When Pd$_6$Ni [#12] is calculated with MACE-MPA-0 (machine-learned potential), the formation energy per atom is 0.0 eV per atom.
When CoPtTi$_2$Si$_4$ [#6] is calculated with MACE-MPA-0 (machine-learned potential) (remark: doubtful: it relaxed to a cell whose proportions differ from the given one's by over 8%), the formation energy per atom is -0.5 eV per atom.
When Co$_3$Rh$_2$PtNi$_2$ [#8] is calculated with DFT-PBEsol, the formation energy per atom is 0.0 eV per atom.
We ran DFT-r2SCAN on Mg2Sc2Ti [I4/mmm] and found that its formation energy per atom is 0.0 eV per atom.
When CuAl [Pm-3m] is calculated with PET-OMat-S (machine-learned potential), the formation energy per atom is -0.2 eV per atom. In the lab, CuAl (C2/m) shows a formation enthalpy of -9.8 kcal/mol (298 K).
We ran OFR2 on Ag$_3$CuRu$_2$ [#38] (remark: doubtful: it includes the strain energy of another functional's geometry) and found that its formation energy per atom is 0.6 eV per atom.
When CrB$_3$ [#166] is calculated with DFT-r2SCAN, the formation energy per atom is -0.2 eV per atom.
When CaCoSb$_2$ [#129] is calculated with DFT-r2SCAN (remark: doubtful), the formation energy per atom is -0.5 eV per atom.
When B5AlN4As2 [R3] is calculated with MACE-MPA-0 (machine-learned potential), the formation energy per atom is -0.4 eV per atom.
When Zr$_2$FeCo [#123] is calculated with rMS-RPBEl (remark: doubtful: it includes the strain energy of another functional's geometry), the formation energy per atom is -0.3 eV per atom.
When MoAl$_5$ [#155] is calculated with DFT-PBEsol, the formation energy per atom is -0.2 eV per atom.
When HgScAu [#189] is calculated with LAK (remark: doubtful: it includes the strain energy of another functional's geometry), the formation energy per atom is -0.3 eV per atom.
When CuTlSe2 [P-4m2] is calculated with BEEF-vdW, the formation energy per atom is -0.2 eV per atom. Experimentally, CuTlSe2 (I-42d) has a formation enthalpy of -97.22 kJ/mol (298 K, EMF with liquid electrolyte).
We ran DFT-HSE06 on MgPd6Ga [P4/mmm] and found that its formation energy per atom is -0.6 eV per atom.
We ran r2SCAN+D3(BJ)-ATM on ZrMoSi$_2$C$_4$ [#156] (P3m1 order with 30% unlike pairs) and found that its formation energy per atom is 0.1 eV per atom.
We ran DFT-PBEsol on Cd$_3$Cu$_2$O$_5$ [#71] and found that its formation energy per atom is -0.8 eV per atom.